Simulation summary

When InTa<sub>2</sub>S<sub>4</sub> in P3m1 (wavelength: 633, thickness: 10) is calculated with r2SCAN+rVV10, for the best-conducting or the mean polarisation, the E<sub>pl</sub> of the lowest plasmon mode (best-conducting or average polarization) is 21.04 eV.
When Cs<sub>2</sub>LiVO<sub>4</sub> in Pmn2<sub>1</sub> (wavelength: 1064) is calculated with at 1064 nm, r2SCAN carried to HSE06's gap by Miller's rule, the largest effective NLO coefficient among phase-matching directions at 1064 nm is 0.00 pm/V, the d_eff²/n³ for phase-matched SHG at 1064 nm is 0.00 pm²/V², the powder d<sub>eff</sub> (λ = 1064 nm) is 2.34 pm/V and the max. d<sub>SHG</sub> (all polarizations parallel, λ = 1064 nm) is 3.21 pm/V.
When PtSn<sub>3</sub>S<sub>2</sub> in R32 is calculated with r²SCAN, the formation energy from the elements is -0.26 eV/atom.
We ran r²SCAN on KAu4 in I4/mmm (element: Au) and found that its average screening-induced shift of the gold 4f7/2 level is 0.21 eV.
When ZrCu2 in P6/mmm is calculated with a learned potential, Reuss's bound at 300 K, on a structure that the potential relaxed and DFT didn't, the K<sub>R</sub> (300 K, MLIP) is 116.4 GPa.
When monoclinic Cu2SiS3 in Cc is calculated with DD-r2SCANH with spin-orbit coupling, the calculated energy gap is 2.56 eV. In experiments on Cu2SiS3 (Cc), the band gap is 2.56 eV (powder).
When Na<sub>3</sub>BN<sub>2</sub> in Immm is calculated with r²SCAN, the V/N is 13.5 A^3/atom. In the lab, Na3BN2 (P21/c) shows a volume of 13.87 Å³/atom (diffraction).
We ran r²SCAN on ZrRu<sub>2</sub>Be in Fm-3m (wavelength: 633, thickness: 10) and found that its C* value in CIELAB colour space is 11, its α<sub>sol</sub> (flat surface) is 37 %, its T<sub>vis</sub> (daylight, 10 nm thick film) is 33 %, its width of the hyperbolic energy window is 0.00 eV, its reflectivity difference ΔR between polarisations at λ = 633 nm is 0 points and its mean absorption cross section per unit volume of a small sphere in water at wavelengths from 400 to 700 nm is 16.7 μm² per μm³.
We ran r²SCAN on Ga<sub>5</sub>As<sub>2</sub>PS<sub>3</sub> in Pmm2 and found that its D<sub>calc</sub> is 4.23 g/cm^3, its E<sub>compound</sub> − E<sub>competing</sub> phases is 17 meV/atom and its cohesive energy E<sub>c</sub> is 3.54 eV/atom.
When potassium difluoroiodate in P-4 is calculated with r²SCAN, the V/N is 17.9 A^3/atom. In experiments on KIO2F2 (Pca21), the volume is 17.53 Å³/atom (diffraction).
We ran r²SCAN on Zr5Rh3H in P63/mcm and found that its V/N is 17.2 A^3/atom.
When AgBiP<sub>2</sub>Se<sub>6</sub> in R3 is calculated with HSE06, the magnetic moment is 0.00 μ_B/atom.
When LiPb2Br5 in Pbam is calculated with r2SCAN+rVV10, the magnetic moment is 0.00 μ_B/atom.
We ran r2SCAN+rVV10 on cadmium tin arsenide in R-3m and found that its calculated energy gap is 0.00 eV. Experimentally, CdSnAs2 (I-42d) has a band gap of 0.22 eV (polycrystal, 98% dense, thermal activation of high-temperature resistivity).
We ran G0W0 from r2SCAN on Sr<sub>2</sub>InSbO<sub>6</sub> in P2<sub>1</sub>/c (start: r²SCAN) and found that its minimum direct band gap E<sub>g</sub> (G0W0 on r2SCAN) is 4.19 eV and its G₀W₀/r²SCAN gap difference E<sub>g</sub>(direct) − E<sub>g</sub>(fundamental) is 0.05 eV. When Sr2InSbO6 (P21/c) is measured, the band gap is 4.2 eV (powder, diffuse reflectance).
We ran r²SCAN on Rb<sub>2</sub>Sb<sub>4</sub>O<sub>7</sub> in P-1 and found that its m*<sub>DOS</sub>,e is 1.20 mₑ, its lightest principal electron mass is 0.46 mₑ, its largest principal value of the conduction-band effective mass tensor is 2.94 mₑ, its CB to CB+1 separation ΔE at the CBM k-point is 0.73 eV, its hole DOS mass is 5.10 mₑ and its m<sub>h</sub>* along the lightest direction is 2.36 mₑ.
When KNaMg<sub>2</sub>H<sub>6</sub> in Fm-3m is calculated with r2SCAN+rVV10, the V/N is 11.8 A^3/atom.
We ran linear response in r2SCAN on ScMgPd in P-62m and found that its r2SCAN electron-phonon coupling strength is 0.67.
When LiBeP in P4/nmm is calculated with r2SCAN+rVV10, the V/N is 13.0 A^3/atom. When LiBeP (P4/nmm) is measured, the volume is 13.15 Å³/atom (diffraction).
We ran r²SCAN on zinc-blende GeC in F-43m and found that its formation energy from the elements is 0.37 eV/atom.
We ran HSE06 on HgZn<sub>3</sub>O<sub>4</sub> in C2 and found that its calculated direct band gap is 2.26 eV.
When LiCrS<sub>2</sub> in I4<sub>1</sub>/amd is calculated with r²SCAN, the V/N is 15.7 A^3/atom. In experiments on LiCrS2 (P-3m1), the volume is 15.57 Å³/atom (diffraction).
We ran r2SCAN+rVV10 on KCu<sub>2</sub>TaSe<sub>4</sub> in Ama2 and found that its electron band mass is 1.61 mₑ.
We ran r2SCAN+rVV10 with independent particles and r2SCAN+rVV10's gap, where absorption reaches 1 per μm on CsLuBeTe<sub>3</sub> in Cmcm (remark: by direct transitions alone, 0.13 eV above the indirect gap) and found that its photon energy at which the absorption coefficient reaches 1 μm⁻¹ is 1.76 eV.
We ran a learned potential, quasi-harmonic to first order, on a structure that the potential relaxed and DFT didn't on La<sub>3</sub>VSb<sub>5</sub> in P6<sub>3</sub>/mcm and found that its average linear thermal expansion coefficient at 300 K (machine-learning potential) is 15.2 10⁻⁶/K, its average Grüneisen parameter at 300 K from a machine-learning potential is 2.00, its thermal pressure coefficient at 300 K from a machine-learning potential is 2.99 MPa/K, its α<sub>a</sub>(300 K) from a machine-learned interatomic potential is 13.7 10⁻⁶/K, its MLIP-predicted axial thermal expansion coefficient α<sub>b</sub> at 300 K is 13.7 10⁻⁶/K and its α<sub>c</sub> (300 K, MLIP) is 18.3 10⁻⁶/K.
When Au<sub>3</sub>Hg<sub>2</sub>Bi in R3m is calculated with r²SCAN, the magnetic moment is 0.00 μ_B/atom.
When InSn<sub>2</sub>Cl<sub>5</sub> in C2/m is calculated with HSE06, the calculated energy gap is 2.58 eV.
We ran r²SCAN on Y2Pt2Ge3As in Immm and found that its RMS Fermi velocity v<sub>F</sub>,rms is 5.99 10⁵ m/s.
When NaTl<sub>2</sub>BiF<sub>6</sub> in Fm-3m is calculated with HSE06, the calculated direct band gap is 4.99 eV.
We ran DD-r2SCANH with spin-orbit coupling on In2SeS in C2/c and found that its calculated energy gap is 0.92 eV.
When SrBrCl in P4/nmm (nonmagnetic calculation) is calculated with r2SCAN+rVV10, the formation energy from the elements is -2.65 eV/atom.
We ran PBEsol on K<sub>3</sub>AuC<sub>14</sub> in P2 (wavelength: 633, thickness: 10) and found that its reflectivity difference ΔR between polarisations at λ = 633 nm is 16 points and its red-green coordinate a* minus yellow-blue coordinate b* is 14.